When GaAl2N3 (alloy, P63mc) is measured, the band gap is 4.87 eV (film, optical transmittance and reflectance). the gallium aluminum nitride GaAl<sub>2</sub>N<sub>3</sub> (space group I-4m2, no. 119) was studied in PBE, where its calculated smallest direct gap equals 3.216 eV.

Zr8C3N5 (space group Cm) was studied in PET-OMat-S (machine-learned potential), where its volume equals 12.5 Å³ per atom.